Simulation summary

Within r²SCAN+D3(BJ), ordered Ga₀.₂Al₀.₈As (I-4, no. 82) (same cell size and shape as GaAl₄P₅) is found to have a calculated energy gap of 1.64 eV.
In the lab, BP (F-43m) shows a volume of 11.68 Å³/atom (diffraction). boron monophosphide (BP) (Fmm2, no. 42) was studied in GFN1-xTB (tight binding), where its cell volume per atom equals 16.0 Å^3/atom.
BaCaHf2O6 (P4/mmm) was studied in PBE0@PBE, where its calculated lowest direct band-gap energy E_dir equals 6.246 eV.
NiAg (R-3m, no. 166) was studied in SevenNet-0 (machine-learned potential), where its G_VRH equals 39.31 GPa, its Young's modulus E in the Hill approximation equals 107.5 GPa, its energy per atom referenced to the P4/mmm structure equals 7.86 meV atom⁻¹, its Poisson's ratio (Hill) equals 0.367, its longitudinal sound velocity v_l (polycrystalline) equals 4.422 km/s and its speed of sound (shear waves, polycrystal) equals 2.027 km/s.
orthorhombic tridymite (silicon dioxide) (C222₁, no. 20) ((001) in-plane biaxial strain of -0.75%) was studied in GGA-PBEsol, where its longest Si bond length in the first coordination shell equals 1.621 Å and its strain perpendicular to the (001) plane equals 0.068 %.
RbNaH₂O₂ (Pm, no. 6) was studied in GGA-PBE, where its G_VRH equals 5.71 GPa and its Young's modulus E in the Hill approximation equals 14.88 GPa.
Measurements on NaI (Fm-3m) find a volume of 33.90 Å³/atom (diffraction). B1 sodium iodide was studied in GGA-PBEsol, where its cell volume per atom equals 32.7 Å^3/atom.
Within WC, Pb₂RuSnO₆ (C2/m, no. 12) is found to have a density of states within about 0.2 eV of the Fermi energy of 0.446 states/eV per atom, an electron spin polarization in an energy window around E_F of -93.88 % and a max. atomic spin moment m_s of 1.292 μ_B.
PtNi₃Si₄ (Pm, no. 6) was studied in LDA (remark: doubtful: it includes the strain energy of another functional's geometry), where its formation energy equals -0.61 eV per atom.
As measured, Mo3Si (Pm-3n) has a formation enthalpy of -125.2 kJ/mol (298 K, combustion calorimetry). Within GGA-PBE, A15 Mo3Si (Pm-3n) is found to have a formation energy of -0.32 eV per atom.
Al₃B₅N₄P₄ (Cm, no. 8) was studied in PBE+D3(BJ), where its density of states within about 0.4 eV of the Fermi energy equals 0.140 states/eV per atom.
ordered W₀.₅Mo₀.₅N (P3m1, no. 156) ((0001) in-plane biaxial strain of -1.5%) was studied in PET-MAD-S 1.6 (machine-learned potential), where its cell volume per atom equals 11.7 Å^3/atom.
In the lab, MnGa4 (Im-3m) shows an ordered moment of 0.8 μB (for Mn, at 1.5 K, by neutron powder diffraction, on a polycrystal). MnGa₄ (Im-3m, no. 229) (uniaxially strained by -1% along [110]) was studied in GGA-PBE, where its max. atomic spin moment m_s equals 1.194 μ_B, its E_strain equals 0.820 meV atom⁻¹ and its uniaxial normal stress (compression negative) equals -1.495 GPa.
Within TPSS, Ru₃RhCo₂Al₆ (Cm, no. 8) ((001) in-plane biaxial strain of -3.6%) (remark: doubtful) is found to have a density of states within about 0.4 eV of the Fermi energy of 0.414 states/eV per atom.
Within r²SCAN, ordered NiSi₀.₅Ge₀.₅ (Pmc2₁, no. 26) is found to have a density of states within about 0.2 eV of the Fermi energy of 0.257 states/eV per atom.
Within r²SCAN, BaPbTi₂O₆ (Fm-3m, no. 225) is found to have a G_VRH of 110.8 GPa, a Young's modulus E in the Hill approximation of 277.6 GPa, a C11 of 315.6 GPa, a C12 of 122.4 GPa and a C44 of 121.5 GPa.